Computed values

r²SCAN gives orthorhombic CsBr₃ (Pnma) an ε∞ of 3.48. PBEsol, harmonic gives KNbB2O6 (Cc) a lowest Γ-point optical phonon frequency (PBEsol, negative if imaginary) of 53 cm-1, a PBEsol wavenumber of the highest mode at q = 0 with no LO-TO correction of 1401 cm-1, a min ωph(q) over cell-doubling q (PBEsol, < 0 if imaginary) of 24 cm-1, a PBEsol frequency of the most unstable phonon mode (negative, or 0 if no mode is unstable) of 0 cm-1, a maximum phonon frequency (PBEsol) of 1495 cm-1 and a centroid of the PBEsol phonon density of states of 499 cm-1. G0W0@r2SCAN predicts that Li3PO2S2 (P21/c) (gap: G0W0, wavelength: 237, thickness: 500) has a calculated Eg (G0W0, target gap for shifting the spectrum) of 6.17 eV. Measurements on LiClO4 (Pnma) find a volume of 11.91 Å³/atom (173 K, diffraction). HSE06 gives orthorhombic LiClO₄ (Pnma) a V/N of 12.3 A^3/atom. r²SCAN predicts that orthorhombic SnYbGe (Cmcm) has an E_form of -0.52 eV/atom. r²SCAN predicts that monoclinic GaPO₃ (P2₁) has a ρ_calc of 3.40 g/cm3, an energy above the convex hull of competing phases of 212 meV/atom and an energy of cohesion of 4.87 eV/atom. rev-vdW-DF2 predicts that monoclinic GeOF₂ (Cc) has a ρ_calc of 4.40 g/cm3 and an energy above the convex hull of competing phases of 86 meV/atom. r²SCAN gives NdRe6Si2 (I4/mmm) (remark: 4f moments left out) a magnetization M of 0.00 μB/atom. r2SCAN+rVV10 predicts that KCd4SbP2 (R-3m) has an effective hole mass mh* along the direction of largest mass of 10.5 m0, a VB1–VB2 splitting at the VBM of 0.00 eV, a smallest vertical gap to the next band up among states near the conduction band edge of 0.35 eV, a minimum splitting between the top two valence bands near the VBM of 0.00 eV, a larger of the average electron and hole effective masses of 0.45 m0 and an e–h directional contrast of 3.1. When AlSb (F-43m) is measured, the band gap is 1.62 eV (zincblende). r2SCAN+rVV10 predicts that AlSb has a calculated bandgap energy of 1.44 eV. r2SCAN+rVV10 predicts that monoclinic K₃BP₂ (P2₁/c) has a calculated bandgap energy of 2.31 eV. When NaN3 (hexagonal, R-3m) is measured, the density is 1.846 g/cm³ (293 K). HSE06 predicts that orthorhombic NaN₃ (Immm) has a calculated minimum vertical gap between the valence and conduction bands of 5.42 eV, a ρ_calc of 1.64 g/cm3 and an energy above the convex hull of competing phases of 51 meV/atom.